[DFT-r2SCAN] HfFe4Al8 (space group I4/mmm): average volume per atom = 13.9 Å3/atom
[DFT-r2SCAN] Li₃WO₄(OH) (space group Cc): average volume per atom = 9.0 Å3/atom
[r²SCAN+rVV10] In3AsS6 (space group P1): average volume per atom = 22.0 Å3/atom
[DFT-r2SCAN] Na₄SnTe₄ (space group P4̄2₁c): average volume per atom = 33.8 Å3/atom [measured: Na4SnTe4 (P212121): volume 32.46 Å³/atom (diffraction)]
[r²SCAN+U] Mn3Fe8O16 (space group Ama2): average volume per atom = 11.0 Å3/atom
[DFT-r2SCAN] Cr₂WO₇ (space group Cm): average volume per atom = 11.9 Å3/atom
[r²SCANh] Li₆Mg₆GaAlP₈ (space group I4̄m2): average volume per atom = 18.4 Å3/atom
[r²SCAN+rVV10] FeSnAs (space group P3̄m1): average volume per atom = 19.4 Å3/atom
[DFT-r2SCAN] Ni₆Ir (space group C2), without spin polarization: average volume per atom = 11.0 Å3/atom
[DFT-r2SCAN] body-centered tetragonal NbO₂ (space group I4₁/a), without spin polarization: average volume per atom = 11.8 Å3/atom [measured: NbO2 (I41/a): volume 11.72 Å³/atom (diffraction)]
[DFT-PBEsol] MgFeAs (space group P4/nmm): average volume per atom = 15.0 Å3/atom
[r²SCAN+U] SrMnWO₆ (space group F4̄3m): average volume per atom = 12.1 Å3/atom
[r²SCAN+rVV10] Y₂ZnNiSe₅ (space group P1): average volume per atom = 25.2 Å3/atom
[r²SCAN+rVV10] TeSe2 (space group C2): average volume per atom = 28.8 Å3/atom
[r²SCAN+rVV10] CsCoBr3 (space group P63/mmc): average volume per atom = 30.2 Å3/atom
[r²SCAN+rVV10] Zn₃NiTe₅ (space group P3): average volume per atom = 27.1 Å3/atom